First-principles data

crystal & space group & system & functional & remark & net moment [μB per atom] & lab value \\
\hline
Pd$_3$Cu$_5$Co & Imm2, #44 & at 5 GPa & DFT (LDA) & - & 0.23 & - \\
U2Fe3Al & P63/mmc & - & DFT-r2SCAN & doubtful & 0.33 & - \\
MnLi$_2$TeO$_6$ & R3, #146 & up-up-down spin configuration & DFT-r2SCAN & - & 0.10 & - \\
Co$_3$FeSc$_4$ & P4/mmm, #123 & - & DFT-PBEsol & - & 0.03 & - \\
PdCo$_2$Ni & P3m1, #156 & - & DFT-r2SCAN & - & 1.17 & - \\
PuSb & P4/mmm & - & optB86b-vdW & - & 2.90 & PuSb (Fm-3m): saturation moment per atom 0.335 μB (magnetization along the easy [100] axis) \\
MgCoIrSn & F-43m & +3% biaxial strain in the (110) plane, other dimensions held & WC & - & 0.10 & - \\
V$_2$HfN & Cmmm, #65 & in the unit cell of HfTi$_2$N & mBEEF & - & 0.20 & - \\
Fe3C & P6322 & -2.25% biaxial strain in the (0001) plane, other dimensions held & DFT-PBEsol & - & 1.26 & unstrained Fe3C (cementite, Pnma): saturation moment per atom 1.2 μB (291 K, average per Fe atom at 18 C) \\
Cr$_2$Nb$_2$TaN$_5$ & Imm2, #44 & - & DFT-r2SCAN & - & 0.52 & - \\
NiPt$_6$Fe & P4/mmm, #123 & ε$_{biax}$ = +1% in the (001) plane & SCAN+rVV10 & - & 0.72 & - \\
VS$_2$ & Pa-3, #205 & AFM ↑↑↓↓ & sX-LDA & - & 0.00 & - \\
NpCl3 & P63/m & - & revM06 & - & 1.00 & - \\
ZnNiFe$_2$N & P4/mmm, #123 & - & DFT-HSE06 & - & 1.07 & - \\
Au$_2$MnSc & P4/mmm, #123 & in the unit cell of ScMnPt$_2$ & MS1 & - & 0.85 & - \\
CrGa$_2$TeO$_8$ & Cmmm, #65 & - & DFT-HSE06 & - & 0.17 & - \\
Re$_2$NiO$_8$ & P-3, #147 & up-up-down spin configuration & rev-vdW-DF2 & - & 0.06 & - \\
Cs2NpBr6 & Fm-3m & - & DFT-PBEsol & not the ground state; doubtful: a reported test of magnetic order or of stability may not show what is said of it & 0.33 & - \\
FeTlZn$_3$O$_6$ & R3m, #160 & - & EV93 & - & 0.27 & - \\
RhKF$_6$ & R-3, #148 & ε$_{biax}$ = +2% in the (10-10) plane & DFT-PBEsol & - & 0.25 & - \\
Pd$_3$V & P6$_3$/mmc, #194 & ε$_{biax}$ = +0.75% in the (0001) plane & rVV10 & - & 0.28 & - \\
Ag3Mn3VS8 & R-3m & +0.75% biaxial strain in the (0001) plane & BEEF-vdW & - & 0.85 & - \\
CrSCl & Pmmn, #59 & - & LDA (VWN)+U & - & 1.00 & - \\
SnZnMn$_6$N$_2$ & P4/mmm, #123 & in the unit cell of Mn$_6$ZnGeN$_2$ & DFT-r2SCAN & - & 2.01 & - \\